Calculated properties

Experimentally, AgSbS2 (C2/c) has a volume of 23.17 Å³/atom (diffraction). DFT (LDA) predicts that AgSbS2 [R-3m] has an atomic volume of 20.0 Å3/atom.